Calculated properties

TlAlPo$_2$ in I4/mcm / DFT-PBEsol (remark: doubtful: the gap is so narrow that the bands may be crossed or inverted) / calculated smallest valence-to-conduction band gap at the same k-point 0.032 eV
NaAlSe2 in I-42d, on the lattice of AgAlSe2 / DFT-PBEsol / calculated smallest valence-to-conduction band gap at the same k-point 3.174 eV
GaB4As3PSb in P1, -2% biaxial strain in the (100) plane / LAK / calculated smallest valence-to-conduction band gap at the same k-point 1.958 eV
Zr$_2$Pd$_2$InP in I$\bar{4}$2d, (100)-plane biaxial strain: +2.25% / GLLB-SC / calculated smallest valence-to-conduction band gap at the same k-point 0.374 eV
C$_{18}$H$_{10}$Cl$_2$O$_2$S$_2$ in P$\bar{1}$, -3.6% strain applied along the [100] axis / LAK / calculated smallest valence-to-conduction band gap at the same k-point 1.442 eV; vs observed: unstrained C18H10Cl2O2S2 (P-1): optical gap 2.08 eV (295 K, optical spectroscopy)
Be$_2$Zn$_3$S$_3$Te$_2$ in R3m, [0001], [1$\bar{1}$00] shear strain component = +5.4% / DD-r2SCANH / calculated smallest valence-to-conduction band gap at the same k-point 1.923 eV
lakargiite (CaZrO$_3$), biaxially strained by +2.4% in the (010) plane, cell otherwise fixed / hybrid DFT (HSE06) / calculated smallest valence-to-conduction band gap at the same k-point 5.504 eV / ⟨σ$_∥$⟩ (tension positive) 8.790 GPa
CaSnSb$_2$O$_8$ in Cmmm / GW (G0W0 from r2SCAN) / calculated smallest valence-to-conduction band gap at the same k-point 2.807 eV
BaSrSc4O8 in P1 / DFT-PBEsol / calculated smallest valence-to-conduction band gap at the same k-point 3.797 eV
K$_4$AuH$_3$ in Fmmm / hybrid DFT (HSE06) / calculated smallest valence-to-conduction band gap at the same k-point 2.787 eV
Al$_3$B$_4$N$_7$ in R3m, +0.5% strain applied along the [11$\bar{2}$0] axis / DFT (r2SCAN) / calculated smallest valence-to-conduction band gap at the same k-point 4.660 eV
Pb$_3$Zn$_3$Se$_4$Te$_2$ in P3m1 / hybrid DFT (HSE06) / calculated smallest valence-to-conduction band gap at the same k-point 1.380 eV